formula; space group; lab value; theory; result
rock-salt CaSe; Fm-3m; a = 5.91 Å (host lattice for dilute Eu2+ doping); r²SCAN; a-axis lattice constant 5.932 Å
Cs2PdSe8; I41/acd; -; r²SCAN+D3; "a-axis lattice constant 15.048 Å; unit cell dimension c 12.881 Å"
Ba4Ge3S9Cl2; P63; a = 9.82, c = 12.054 Å (hexagonal); r²SCAN; "a-axis lattice constant 9.894 Å; unit cell dimension c 12.165 Å"
NdB4; P4/mbm; a = 7.217, c = 4.102 Å (tetragonal); GGA-PBEsol; "a-axis lattice constant 7.193 Å; unit cell dimension c 4.088 Å"
Cs2MgGe3Se8; P212121; a = 7.663, b = 12.724, c = 17.772 Å (293 K, diffraction, on the paper's own axes); r²SCAN; "a-axis lattice constant 7.748 Å; length of lattice vector b 13.145 Å; unit cell dimension c 17.975 Å"
CrB-type HfPt; -; -; LAK; "a-axis lattice constant 3.401 Å; length of lattice vector b 10.406 Å; unit cell dimension c 4.326 Å"
L21 Co2TiAl; -; a = 5.847 Å; BEEF-vdW; a-axis lattice constant 5.847 Å
cubic europium(II) titanate; -; a = 3.897 Å (perovskite, cubic or pseudocubic cell); r²SCAN+rVV10; a-axis lattice constant 3.888 Å
geikielite (MgTiO3); R-3; a = 5.054, c = 13.905 Å (geikielite, powder, 298 K, after cooling from 890 C, X-ray diffraction); HSE06+D3; "a-axis lattice constant 5.004 Å; unit cell dimension c 13.707 Å"
dilithium tungstate-I; -; a = 14.361 Å (trigonal, 300 K, powder XRD); r²SCAN; "a-axis lattice constant 14.365 Å; unit cell dimension c 9.573 Å"
spinel cadmium indium oxide; Fd-3m; a = 9.166 Å (spinel, powder); HSE06+D3; a-axis lattice constant 9.123 Å
Cs4Ge(P2Se6)2; Pca21; a = 14.327, b = 7.62, c = 24.63 Å (293 K, diffraction, on the paper's own axes); r²SCANh; "a-axis lattice constant 14.826 Å; length of lattice vector b 7.763 Å; unit cell dimension c 24.975 Å"